Q: What does mTASK give for In4PAsSb2 (Pmm2)?
A: The calculated direct band gap is 0.462 eV.

Q: What does hybrid DFT (HSE06) give for BeZn3Se4 (Pm)?
A: The calculated direct band gap is 2.930 eV.

Task: estimate the DFT (PBEsol) result for orthorhombic Cd2Zn3S4Se (Imm2).
Answer: calculated direct band gap 1.203 eV

Q: What does hybrid DFT (HSE06) give for tetragonal ordered Hg0.8Zn0.2S (I-4m2) (uniaxial strain ∥ [100]: +1%, transverse dimensions constant)?
A: The calculated direct band gap is 0.726 eV, the energy relative to the unstrained structure is 0.722 meV atom⁻¹ and the tension-positive uniaxial stress is 0.935 GPa.

When Al0.5In0.5P (alloy, F-43m) is measured, the smallest direct gap is 2.61 eV (film, 6e+17 carriers per cm³, p-type cladding layer in laser structure, photoreflectance).
Task: estimate the DFT (r2SCAN) result for InAlP2 (I-42d) (-3% biaxial strain in the (001) plane).
Answer: calculated direct band gap 2.131 eV

Task: estimate the hybrid DFT (HSE06) result for tetragonal FeIn3 (P42/mnm) (remark: doubtful: a missing or small moment may come from starting with too little spin, or none).
Answer: calculated direct band gap 0.862 eV, Voigt–Reuss–Hill shear modulus 54.63 GPa, E_Hill 135.8 GPa, elastic stiffness c11 159.9 GPa, elastic stiffness c12 52.84 GPa and elastic stiffness c13 62.46 GPa

Q: What does DSH give for KNa3S2 (P-4m2)?
A: The calculated direct band gap is 4.570 eV.

Q: What does DFT (PBEsol) give for tetragonal KHI2 (I4/mcm)?
A: The calculated direct band gap is 3.795 eV.

In experiments on unstrained InSb (F-43m), the band gap is 0.16 eV.
Q: What does PBE0 give for zinc-blende InSb (uniaxial strain ε = +1.2% along [001])?
A: The calculated direct band gap is 0.850 eV.

As measured, unstrained PbO (P4/nmm) has a smallest direct gap of 2.84 eV (300 K, optical absorption).
Q: What does hybrid DFT (HSE06) give for orthorhombic PbO (Pmn21) (in the unit cell of SnO)?
A: The calculated direct band gap is 2.659 eV.

Task: estimate the LAK result for monoclinic Ag2CdGeTe2Se2 (C2).
Answer: calculated direct band gap 0.466 eV

When unstrained ZnSe (wurtzite, P63mc) is measured, the band gap is 2.8 eV (0 K, direct).
Q: What does PBE0 give for wurtzite ZnSe (P63mc) (uniaxial strain ε = +1% along [11-20])?
A: The calculated direct band gap is 3.060 eV.

Task: estimate the r2SCAN0 result for orthorhombic Sr2GeO4 (Ama2).
Answer: calculated direct band gap 6.050 eV

When AgAlTe2 (I-42d) is measured, the band gap is 2.27 eV (300 K, room-temperature measurement quoted from Tell et al.).
Task: estimate the Hartree-Fock result for chalcopyrite AgAlTe2.
Answer: calculated direct band gap 7.974 eV

As measured, CuGaSe2 (chalcopyrite, I-42d) at ambient pressure has a band gap of 1.7 eV (298 K).
Q: What does MS-B86bl give for chalcopyrite CuGaSe2 (I-42d) (under an applied pressure of 2 GPa)?
A: The calculated direct band gap is 0.467 eV.

Q: What does evGW0@r2SCAN give for monoclinic Sc2Te2Se (Cc)?
A: The calculated direct band gap is 1.877 eV.

Q: What does GW (G0W0@HSE06) give for trigonal Sr3Ti2ZrO9 (P-3m1) (+2.4% (0001) biaxial strain, out-of-plane dimension fixed)?
A: The calculated direct band gap is 4.206 eV.

Q: What does B3LYP give for tetragonal InAl2NP2 (I-4m2) (+1.5% shear, axes [100] and [001])?
A: The calculated direct band gap is 1.549 eV.

Task: estimate the DFT (PBEsol) result for monoclinic ordered Si0.5Ge0.5 (Cm).
Answer: calculated direct band gap 0.901 eV

Measurements on unstrained CuBS2 (I-42d) find a band gap of 3.61 eV (powder, UV-Vis diffuse reflectance).
Task: estimate the hybrid DFT (HSE06) result for CuBS2 (I-42d) (+3% biaxial strain in the (110) plane, other dimensions held).
Answer: calculated direct band gap 2.967 eV

Q: What does SCAN0 give for monoclinic ScInAl2N4 (P2/m)?
A: The calculated direct band gap is 4.198 eV.

Q: What does HSEsol give for monoclinic ZnSnS2 (C2/m)?
A: The calculated direct band gap is 1.151 eV.

Task: estimate the hybrid DFT (HSE06) result for cubic SrHfIrAl (F-43m).
Answer: calculated direct band gap 1.849 eV and optical transition energy (median) 3.011 eV

Q: What does DD-PBE0 give for cubic K2YO6I (Fm-3m) ((001) biaxial strain, ε = +1%)?
A: The calculated direct band gap is 5.524 eV.